Computed values

BLYP run on Fe2SeTe (space group P-6m2) (remark: doubtful: it includes the strain energy of another functional's geometry) finished: formation energy per atom = 0.19 eV per atom
DFT-r2SCAN run on PbAs2O6 (space group P-31m) (remark: doubtful: it includes the strain energy of another functional's geometry) finished: formation energy per atom = -1.36 eV per atom
DFT-PBE run on Ti3CN2 (space group C2/c) (remark: doubtful: it includes the strain energy of another functional's geometry) finished: formation energy per atom = -1.64 eV per atom
DFT-PBEsol run on InAu3O2 (space group R-3m) (remark: doubtful) finished: formation energy per atom = -0.14 eV per atom
optB88-vdW run on chalcopyrite MgSiP2 (space group I-42d) finished: formation energy per atom = -0.49 eV per atom
DFT-PBE run on La2O2Se (space group P-3m1) (remark: doubtful: it includes the strain energy of another functional's geometry) finished: formation energy per atom = -3.04 eV per atom
DFT-PBEsol run on ordered Ta0.75Nb0.25P (space group C2) (remark: doubtful: it includes the strain energy of another functional's geometry) finished: formation energy per atom = -1.05 eV per atom
DFT-r2SCAN run on Sr3ZrHfSnO9 (space group Amm2) (remark: doubtful: it includes the strain energy of another functional's geometry) finished: formation energy per atom = -3.29 eV per atom
SevenNet-l3i5 (machine-learned potential) run on Sn3ZnO4 (space group I4mm), sheet, 1 layer (remark: doubtful: it includes the strain energy of another functional's geometry) finished: formation energy per atom = -1.21 eV per atom
DFT-PBE run on In6P5As (space group R3) finished: formation energy per atom = -0.23 eV per atom
DFT-PBE run on ordered MgScIn0.5Ga0.5C2 (space group I-42m) finished: formation energy per atom = 0.46 eV per atom
DFT-PBE run on cotunnite-type BaH2 (remark: doubtful: it includes the strain energy of another functional's geometry) finished: formation energy per atom = -0.51 eV per atom; vs experiment: formation enthalpy -178.7 kJ/mol (298 K, standard enthalpy quoted from the National Bureau of Standards tables)
SCAN run on ordered K0.5Na1.5Te (space group P-4m2) finished: formation energy per atom = -1.07 eV per atom
DFT (LDA) run on ordered Sn0.5Ge0.5Sb2Te4 (space group Cm) (remark: doubtful: it includes the strain energy of another functional's geometry) finished: formation energy per atom = -0.13 eV per atom
PET-OMAD-S (machine-learned potential) run on Hg4Zn2Se3Te3 (space group Pm) finished: formation energy per atom = -0.26 eV per atom
DFT-PBE run on φ-AgIn2 (space group I4/mcm) finished: formation energy per atom = -0.03 eV per atom